compound & symmetry & case & functional & remark & calculated VBM–CBM gap [eV] & observed \\
\hline
cubic perovskite CaTiO3 & - & - & r2SCAN & - & 2.33 & CaTiO3 (perovskite, Pnma): band gap = 3.49 eV (commercial sample) \\
FeS & - & sheet & LDA & - & 0.00 & - \\
Ti2Sn2MoSe10 & C2 & isolated sheet, 1 monolayer & LDA & - & 0.00 & - \\
HfTaSi4 & P21/m & - & PBE & - & 0.00 & - \\
Mg2CdO3 & Immm & (010) surface, 4.5 Å film & PBE0@PBE & - & 3.85 & - \\
B3 AlAs (110) surface & - & 8.0 Å thin film & PBE+D3(BJ) & - & 1.22 & bulk AlAs (F-43m): band gap = 2.16 eV \\
stibnite (Sb2S3) & - & - & HSE06@PBE & - & 1.83 & band gap = 1.7 eV (antimonite) \\
Ta2BP & - & (11-20) film, about 8 Å thick (on the ordered crystal's own axes), with C for the outermost B & WC & - & 0.00 & - \\
fergusonite YNbO4 (110) surface & C2/c & 4.8 Å thin film & PBE & - & 3.83 & bulk YNbO4 (C2/c): band gap = 4.1 eV \\
Rb3Bi & P63/mmc & - & WC & - & 0.00 & - \\
InGaS2 & P-3m1 & - & HSE06@PBE & - & 1.89 & - \\
rock-salt KCl (110) surface & Fm-3m & 13.3 Å thin film & HSE06@PBE & - & 5.64 & bulk KCl (NaCl structure, Fm-3m): band gap = 8.5 eV (approximate value) \\
sudburyite (PdSb) & - & (10-10) facet, 3.5 Å thin film & PBE & - & 0.00 & bulk PdSb (B8_1, P63/mmc): band gap = 0 eV (a metal, no gap) \\
AgBiSCl2 & Cmcm & - & PBE0@PBE & - & 2.90 & - \\
TaMoCN & P3m1 & - & revPBE & - & 0.00 & - \\
SnO & Pmn21 & isolated sheet, 4 ML & HSE06@PBE & - & 2.31 & SnO (P4/nmm): optical gap = 4.2 eV (nanostructure, 1 layer, electron energy-loss onset) \\
Cd2Sn3O8 (100) surface & C2/m & 10.6 Å thin film & PBEsol & - & 1.66 & - \\
B1 AgCl (001) surface & - & 5.4 Å thin film & PBE0@PBE & - & 3.62 & bulk AgCl (Fm-3m): band gap = 3.2 eV (298 K) \\
GaSBr & Pmmn & isolated sheet, 2 ML & r2SCAN & - & 1.76 & - \\
Sn2AsBr & Pmn21 & - & HSE03 & - & 0.61 & - \\
ScInN2 (11-20) surface & P3m1 & 8.9 Å thin film & PBEsol & - & 1.20 & - \\
Y2AlSi2 & Immm & - & revPBE & - & 0.00 & - \\
tetradymite-type Bi2Se2Te & - & - & LDA & - & 0.43 & Bi2Se2Te (alloy, R-3m): band gap = 0.25 eV (ARPES at 10-80 K) \\
AlBAs2 (11-20) surface & R3m & 16.7 Å thin film & r2SCAN & - & 0.52 & - \\
diamond cubic Si & Fd-3m & - & HSEsol & - & 1.10 & band gap = 1.12 eV (diamond cubic, 300 K, absorptance spectroscopy with Tauc analysis) \\
Ga5P2As3 & R3m & (11-20) surface, 5.9 Å film & PBEsol & - & 0.21 & bulk GaAs0.6P0.4 (alloy, F-43m): band gap = 1.91 eV (300 K) \\
TlGa3Ge4Te4 & Cm & sheet, 2 layers & PBE0+D3(BJ) & doubtful: the step to a band edge, which was taken from another method's bands, may not hold here & 1.09 & - \\
wurtzite AlN (10-10) surface & - & 13.5 Å thin film & HSE06@PBE & - & 4.03 & bulk AlN (P63mc): band gap = 6.02 eV (298 K, direct) \\
half-Heusler LiMgAs (110) surface & - & 4.4 Å thin film & GLLB-SC & - & 3.67 & - \\
CoNiIrSi6 & Imm2 & - & r2SCAN & - & 0.00 & - \\
Al5P3As2 & Imm2 & - & BLYP+D3(BJ) & - & 1.68 & - \\
Sc2AlN3 & Immm & - & PBE & - & 0.47 & - \\